Simulation summary

Within r²SCAN, Ba2PF (R-3m) is found to have a K0 of 31 GPa.

Within r²SCAN, NiCo3Si4 (P1) is found to have a K0 of 224 GPa.

Within r²SCAN, GaCo3Ta3SiAs (C222) is found to have a K0 of 207 GPa.

rhodium monoboride (P6_3/mmc) was studied in r²SCAN+rVV10, where its K0 equals 301 GPa.

Ni12Ti3Sb (Im-3m) was studied in r²SCAN, where its K0 equals 206 GPa.

Within r²SCAN, ReW2Ca2CsO12 (C2/c) is found to have a K0 of 46 GPa.

Within r²SCAN, Ti4MnCu3Cd2 (P4mm) is found to have a K0 of 124 GPa.

Measurements on ZrO2 (phase not stated) find a bulk modulus of 212 GPa. Within r²SCAN, ZrO2 (P21/m) is found to have a K0 of 164 GPa.

ReMoSi3 (I4mm) was studied in r²SCAN, where its K0 equals 243 GPa.

Within r²SCAN, Si39C41 (P-4) is found to have a K0 of 230 GPa.

Within r²SCAN, Y3Ir3Al (Cmcm) is found to have a K0 of 125 GPa.

Zn5Ba4As4O3 (C222_1) was studied in r²SCAN+rVV10, where its K0 equals 59 GPa.

Experiment gives Fe2O3 (corundum type, R-3c) a bulk modulus of 219 GPa (single crystal, 300 K, single-crystal X-ray diffraction). Within r²SCAN+U, Fe2O3 (Pbca) is found to have a K0 of 208 GPa.

Within r²SCAN, LaGdUO6 (P21/m) is found to have a K0 of 164 GPa.

Sc3IrV4O16 (C2/m) was studied in r²SCAN+U, where its K0 equals 96 GPa.

Within r²SCAN+rVV10, yttrium zirconate pyrochlore is found to have a K0 of 181 GPa.

Ni4SiO6 (Pmma) was studied in r²SCAN+U, where its K0 equals 187 GPa.

Fe3Ba7KGeS16 (Pm) was studied in r²SCAN+rVV10, where its K0 equals 40 GPa.

ScBi2YO8 (C2/c) was studied in r²SCAN, where its K0 equals 135 GPa.

Sc4Ca3O9 (R3) was studied in r²SCAN, where its K0 equals 147 GPa.

Within r²SCAN, InZr2N2 (P4/nmm) is found to have a K0 of 128 GPa.

praseodymium aluminate (Pm-3m) was studied in r²SCAN, where its K0 equals 217 GPa.

Co5GeB2 (I4/mcm) was studied in r²SCAN, where its K0 equals 219 GPa.

Within r²SCAN, La2OCl4 (P2_1/m) is found to have a K0 of 37 GPa.

In experiments on BeTe (zinc blende (B3), F-43m), the bulk modulus is 66.8 GPa (powder, 300 K). Within r²SCAN+rVV10, wurtzite beryllium telluride is found to have a K0 of 61 GPa.

Within r²SCAN, BaRbSbO4 (Pnma) is found to have a K0 of 45 GPa.

Experiment gives Sr2N (R-3m) a bulk modulus of 33 GPa (synchrotron powder XRD in a diamond-anvil cell at room temperature). Within r²SCAN+rVV10, strontium subnitride (R-3m) is found to have a K0 of 28 GPa.

In the lab, LiF (rock salt, Fm-3m) shows a bulk modulus of 69.58 GPa (295 K, adiabatic, Hill average from single-crystal constants, ultrasonic pulse). Within r²SCAN, lithium fluoride (Pnma) is found to have a K0 of 46 GPa.

thorium ditelluride (P-62m) was studied in r²SCAN+rVV10, where its K0 equals 71 GPa.

Within r²SCAN, Li2SiN2 (I-42d) is found to have a K0 of 114 GPa.

Hf2Sc2MnN5 (C2/m) was studied in r²SCAN, where its K0 equals 217 GPa.

TaWTcC2N (Pmm2) was studied in r²SCAN, where its K0 equals 382 GPa.